First-principles data

At the DD-r2SCANH with spin-orbit coupling level, ZnMoO4·H2O [Fddd] shows a smallest vertical gap relative to the band gap Eg, both from DD-r2SCANH of 0.05 eV.
At the r2SCAN meta-GGA level, a (210)-oriented surface of Ir2BeAl [Fm-3m] shows a surface energy per unit area of 2.89 J/m2.
According to VASP (PBE, half hole), H–Si–O–Si(O)–NH2 dimers at +0.5% strain has a Si 2p XPS shift of the left-hand atom of 1.21 eV and a ΔBE(Si 2p, right atom) of 1.84 eV.
At the DFT (PBE) level, Au on Pd(100) at +2% strain, at 360 K and 0.2 ML/s shows a terrace diffusion barrier of 0.633 eV and a total barrier for downward step crossing of 0.529 eV.
According to DFT-LDA, Zr3Co2RuSb3 [I-4m2] has a crystallographic density Dx of 8.51 g/cm3 and a D(EF) of 0.87 per eV per atom.
At the DFT (PBE) level, BaLa4Y5 [P-3m1] shows a formation enthalpy of 0.03 eV per atom.
At the r2SCAN meta-GGA level, Ra3La4O9 [R3] shows a crystallographic density Dx of 7.04 g/cm3, an energy relative to competing phases of 38 meV atom⁻¹ and a cohesive energy of 6.08 eV per atom.
According to r2SCAN meta-GGA, Ba2NiCu2N2 [Cmce] has a magnetic moment per atom of 0.00 μB/atom.
At the r2SCAN meta-GGA level, ZrSiSe [P4/nmm] shows a formation enthalpy of -1.21 eV per atom.
According to our DFT code (r2SCAN), MoTe2, doped with 10^20.32 cm⁻³ Sb, grown at 800 °C with anion share 0.05 has a log₁₀ of the hole density in cm⁻³ of 19.72, an acceptor ionisation energy of 0.121 eV, a log10 of the solubility limit in cm⁻³ of 19.65 and a chemical-potential supersaturation of 0.235 eV.
Experiment gives CsCdCl3 (6-layer polytype, P63/mmc) a formation enthalpy of -873 kJ/mol (powder, 298.1 K, solution calorimetry). At the r2SCAN+rVV10 level, CsCdCl3 [P6_3/mmc] shows a formation enthalpy of -1.86 eV per atom.
At the r2SCAN meta-GGA level, TiBH [R-3m] shows a crystallographic density Dx of 4.23 g/cm3, an energy relative to competing phases of 10 meV atom⁻¹, a cohesive energy of 5.22 eV per atom and a D(EF) of 0.18 per eV per atom.
As measured, ZnO (P63mc) has a formation enthalpy of -350.5 kJ/mol, or -1.816 eV/atom (wurtzite, 298.15 K). According to r2SCAN meta-GGA, ZnO has a formation enthalpy of -1.63 eV per atom.
According to r2SCAN meta-GGA, Ca2AlTaO6 [P21/c] has a formation enthalpy of -3.37 eV per atom.
At the r2SCAN meta-GGA level, ordered Ga0.9375Al0.0625O2H [P2] shows a formation enthalpy of -1.74 eV per atom.
According to r2SCAN+rVV10, TlCu4Se3 [P4/mmm] has a magnetic moment per atom of 0.00 μB/atom.